Task: estimate the r2SCAN+U result for WTiLi₂O₆ in R3 (NSP calculation).
Answer: volume 10.0 Å³/atom

Q: What does r2SCAN+U give for V₄RbO₈ in C2/m?
A: The volume is 11.4 Å³/atom.

Task: estimate the r2SCAN+rVV10 result for Na2SnBr4 in Cmmm.
Answer: volume 29.8 Å³/atom

Task: estimate the DFT-r2SCAN result for rocksalt SnSe in Fm3̄m.
Answer: volume 27.2 Å³/atom
When it is measured, the volume is 27.27 Å³/atom (diffraction).

Q: What does DFT-r2SCAN give for CuFeO₅P in Pnma?
A: The volume is 10.8 Å³/atom.
When it is measured, the volume is 10.77 Å³/atom (diffraction).

Task: estimate the r2SCAN+rVV10 result for CrTeCl in Pmmn.
Answer: volume 24.4 Å³/atom

Q: What does r2SCAN+rVV10 give for In4Sb3P in P-43m?
A: The volume is 32.2 Å³/atom.

Task: estimate the DFT-r2SCAN result for WN₂ in P6₄22.
Answer: volume 20.7 Å³/atom
When WN2 (R-3m) is measured, the volume is 13.18 Å³/atom (diffraction).

Task: estimate the r2SCAN+rVV10 result for HgZn2Te3 in Cc.
Answer: volume 30.2 Å³/atom

Task: estimate the DFT-r2SCAN result for Ni4Ir in I4/mmm.
Answer: volume 11.5 Å³/atom

Task: estimate the DFT-r2SCAN result for VLaGe₃ in P6₃/mmc.
Answer: volume 19.7 Å³/atom

Q: What does DFT-r2SCAN give for MgSeO₄ in Pnma?
A: The volume is 12.4 Å³/atom.

Q: What does r2SCAN+U give for CaCu2V2O8 in P-1?
A: The volume is 12.9 Å³/atom.

Task: estimate the DFT-r2SCAN result for MoSi2-type ZnTi₂.
Answer: volume 16.1 Å³/atom

Task: estimate the DFT-r2SCAN result for Sc₃Te₂ in Pnma.
Answer: volume 23.9 Å³/atom

Q: What does DFT-r2SCAN give for Ru₈Zn₂Bi₆O₂₇ in C2?
A: The volume is 12.5 Å³/atom.